With GGA-PBEsol, we obtain for MoGeSi (Fdd2) a G_VRH of 100.6 GPa, an aggregate Young's modulus Y (VRH) of 257.4 GPa, a direction-averaged ωp of 2.228 eV, a bulk resistivity × MFP, directional mean of 36.93 10⁻¹⁶ Ω m², a Hill-averaged Poisson ratio of 0.279 and a longitudinal sound speed in the polycrystalline material of 6.508 km/s.
Calculations on ilmenite-type magnesium metagermanate (R3̄) with PET-OMAD-S (machine-learned potential) yield a G_VRH of 94.89 GPa, an aggregate Young's modulus Y (VRH) of 240.8 GPa, a C11 of 347.8 GPa, a C12 of 134.4 GPa, a C13 of 87.16 GPa and a C33 of 272.6 GPa.
With PET-OMat-S (machine-learned potential), we obtain for WMoC (I4₁md) a G_VRH of 158.1 GPa, an aggregate Young's modulus Y (VRH) of 396.2 GPa, a C11 of 601.7 GPa, a C12 of 108.2 GPa, a C13 of 161.6 GPa and a C33 of 376.4 GPa.
With DFT-LDA, we obtain for ordered CaTe₀.₅Se₀.₅ (P4/mmm) a G_VRH of 31.40 GPa, an aggregate Young's modulus Y (VRH) of 77.73 GPa, a highest phonon frequency at q = 0 for the cell used in the calculation of 224.6 cm-1, a ΔH_mix relative to CaSe (Fm3̄m) and CaTe (Fm3̄m) of 47.56 meV atom⁻¹, a Hill-averaged Poisson ratio of 0.238 and a longitudinal sound speed in the polycrystalline material of 4.583 km/s.
Calculations on ZnCSe3 (R-3c) with MACE-MPA-0+D3(BJ) (machine-learned potential) yield a G_VRH of 15.62 GPa, an aggregate Young's modulus Y (VRH) of 42.31 GPa, a C11 of 80.15 GPa, a C12 of 46.41 GPa, a C13 of 34.01 GPa and a C33 of 57.65 GPa.
Calculations on antifluorite sodium monoxide (at 2.5 GPa) with PET-OMAD-S (machine-learned potential) yield a G_VRH of 32.58 GPa, an aggregate Young's modulus Y (VRH) of 82.64 GPa, a C11 of 117.9 GPa, a C12 of 30.23 GPa, a C44 of 26.67 GPa and a Hill-averaged Poisson ratio of 0.268.
With GGA-PBEsol, we obtain for ordered Zn₀.₇₅Hg₀.₂₅S (P4̄3m) a G_VRH of 27.55 GPa, an aggregate Young's modulus Y (VRH) of 73.59 GPa, a highest phonon frequency at q = 0 for the cell used in the calculation of 316.0 cm-1, a ΔH_mix relative to ZnS (F4̄3m) and HgS (F4̄3m) of 16.21 meV atom⁻¹, a Hill-averaged Poisson ratio of 0.335 and a longitudinal sound speed in the polycrystalline material of 4.583 km/s.
With PET-OMAD-S (machine-learned potential), we obtain for YAu (Pm3̄m) (on the lattice of YCu) a G_VRH of 43.46 GPa, an aggregate Young's modulus Y (VRH) of 118.4 GPa, a C11 of 178.2 GPa, a C12 of 125.0 GPa, a C44 of 60.40 GPa and a Hill-averaged Poisson ratio of 0.362.
With GGA-PBEsol, we obtain for YScIn₂N₄ (I4̄m2) a G_VRH of 101.8 GPa, an aggregate Young's modulus Y (VRH) of 256.7 GPa, a C11 of 284.9 GPa, a C12 of 104.0 GPa and a C13 of 132.3 GPa.
Calculations on NaLi₂Y₃S₆ (C2/m) with PET-OMAD-S (machine-learned potential) yield a G_VRH of 29.00 GPa, an aggregate Young's modulus Y (VRH) of 71.70 GPa, a highest phonon frequency at q = 0 for the cell used in the calculation of 286.3 cm-1, a ΔH_mix relative to NaYS₂ (R3̄m) and LiYS₂ (R3̄m) of 10.07 meV atom⁻¹, a Hill-averaged Poisson ratio of 0.236 and a longitudinal sound speed in the polycrystalline material of 5.008 km/s.
Calculations on rock-salt SrTe (Fm-3m) with PET-OMAD-S (machine-learned potential) yield a G_VRH of 20.37 GPa, an aggregate Young's modulus Y (VRH) of 50.55 GPa, a C11 of 80.72 GPa, a C12 of 8.36 GPa, a C44 of 13.60 GPa and a highest phonon frequency at q = 0 for the cell used in the calculation of 126.3 cm-1.
Calculations on calcium fluosilicate (Fm3̄m) with PET-MAD-S 1.6 (machine-learned potential) yield a G_VRH of 28.22 GPa, an aggregate Young's modulus Y (VRH) of 74.58 GPa, a C11 of 181.3 GPa, a C12 of 13.79 GPa, a C44 of 10.74 GPa and a Hill-averaged Poisson ratio of 0.322.
With GGA-PBEsol, we obtain for ordered Al₀.₅Ga₀.₅Sb (P4̄m2) a G_VRH of 29.97 GPa, an aggregate Young's modulus Y (VRH) of 75.69 GPa, a highest phonon frequency at q = 0 for the cell used in the calculation of 325.8 cm-1, a ΔH_mix relative to GaSb (F4̄3m) and AlSb (F4̄3m) of 4.145 meV atom⁻¹, a Hill-averaged Poisson ratio of 0.263 and a longitudinal sound speed in the polycrystalline material of 4.369 km/s.
With GGA-PBEsol, we obtain for B1 potassium hydride a G_VRH of 11.17 GPa, an aggregate Young's modulus Y (VRH) of 26.79 GPa, a C11 of 32.20 GPa, a C12 of 6.17 GPa and a C44 of 10.08 GPa.
With PET-OMAD-S (machine-learned potential), we obtain for GaAl₂Sb₂As (I4̄m2) a G_VRH of 29.79 GPa, an aggregate Young's modulus Y (VRH) of 75.57 GPa, a C11 of 100.1 GPa, a C12 of 22.21 GPa, a C13 of 41.02 GPa and a C33 of 80.33 GPa.
Calculations on zinc-blende AlP (F-43m) (+2.4% biaxial strain in the (001) plane) with GGA-PBEsol yield a G_VRH of 45.42 GPa, an aggregate Young's modulus Y (VRH) of 114.3 GPa, a ΔE vs. the undeformed cell of 8.791 meV atom⁻¹, a mean biaxial stress (tension positive) of 2.812 GPa and a Hill-averaged Poisson ratio of 0.259.
Calculations on Rh₃Ag (P4/mmm) with MACE-MPA-0 (machine-learned potential) yield a G_VRH of 75.44 GPa, an aggregate Young's modulus Y (VRH) of 197.1 GPa, a C11 of 333.6 GPa, a C12 of 78.41 GPa, a C13 of 125.1 GPa and a C33 of 217.8 GPa.
With GGA-PBEsol, we obtain for zinc-blende boron nitride a G_VRH of 389.7 GPa, an aggregate Young's modulus Y (VRH) of 875.2 GPa, a C11 of 792.9 GPa, a C12 of 183.9 GPa and a C44 of 459.7 GPa. In experiments on it, the shear modulus is 399 GPa (zincblende, single crystal, Brillouin scattering), the Young's modulus is 850 GPa (cubic, polycrystal, bulk, 100 nm indent depth, nanoindentation), the C11 is 820 GPa, the C12 is 190 GPa and the C44 is 480 GPa.
With PET-OMAD-S (machine-learned potential), we obtain for ordered Hf₀.₅Zr₀.₅TiN (Amm2) a G_VRH of 121.8 GPa, an aggregate Young's modulus Y (VRH) of 300.3 GPa, a Hill-averaged Poisson ratio of 0.233, a longitudinal sound speed in the polycrystalline material of 6.632 km/s, a transverse sound velocity vt of the polycrystalline aggregate of 3.911 km/s and a Debye temperature from elastic constants of 539.5 K.
Calculations on K₄ClF₃ (Pm3̄m) with GGA-PBEsol yield a G_VRH of 14.55 GPa, an aggregate Young's modulus Y (VRH) of 36.91 GPa, a highest phonon frequency at q = 0 for the cell used in the calculation of 281.9 cm-1, a ΔH_mix relative to KCl (Fm3̄m) and KF (Fm3̄m) of 97.44 meV atom⁻¹, a Hill-averaged Poisson ratio of 0.268 and a longitudinal sound speed in the polycrystalline material of 4.457 km/s.
Calculations on B3 zinc monoxide (-4.5% uniaxial strain along [111]) with GGA-PBEsol yield a G_VRH of 37.08 GPa, an aggregate Young's modulus Y (VRH) of 103.0 GPa, a ΔE vs. the undeformed cell of 12.73 meV atom⁻¹, a stress along the uniaxial loading direction (positive for tension) of -6.819 GPa and a Hill-averaged Poisson ratio of 0.389. As measured, unstrained ZnO (wurtzite, P63mc) has a Young's modulus of 124 GPa. As measured, unstrained ZnO (zincite, P63mc) has a shear modulus of 46.8 GPa (single crystal, 298 K) and a Poisson's ratio of 0.357.
Calculations on frankdicksonite (barium difluoride) with PET-OMAD-S (machine-learned potential) yield a G_VRH of 22.16 GPa, an aggregate Young's modulus Y (VRH) of 59.56 GPa, a C11 of 91.61 GPa, a C12 of 49.42 GPa, a C44 of 22.91 GPa and a highest phonon frequency at q = 0 for the cell used in the calculation of 307.3 cm-1. In the lab, BaF2 (Fm-3m) shows a shear modulus of 25 GPa (cubic, polycrystal, 293 K), a Young's modulus of 65.3 GPa (single crystal, in the (111) plane, from single-crystal elastic compliances), a C11 of 92 GPa (single crystal, 298 K), a C12 of 41.57 GPa (single crystal, 298 K) and a C44 of 25 GPa (cubic, single crystal, 298 K, adiabatic).
Calculations on zinc-blende CdS (F-43m) with PET-OMAD-S (machine-learned potential) yield a G_VRH of 16.58 GPa, an aggregate Young's modulus Y (VRH) of 45.54 GPa, a C11 of 72.16 GPa, a C12 of 53.96 GPa, a C44 of 24.74 GPa and a highest phonon frequency at q = 0 for the cell used in the calculation of 279.0 cm-1. In experiments on CdS (P63mc), the Young's modulus is 42 GPa. In experiments on CdS (hexagonal, P63mc), the shear modulus is 15 GPa (polycrystal, 293 K).
Calculations on Na₃Y₂LuS₆ (C2/m) with PET-OMAD-S (machine-learned potential) yield a G_VRH of 26.71 GPa, an aggregate Young's modulus Y (VRH) of 66.96 GPa, a highest phonon frequency at q = 0 for the cell used in the calculation of 269.7 cm-1, a ΔH_mix relative to NaYS₂ (R3̄m) and NaLuS₂ (R3̄m) of 5.610 meV atom⁻¹, a Hill-averaged Poisson ratio of 0.254 and a longitudinal sound speed in the polycrystalline material of 4.557 km/s.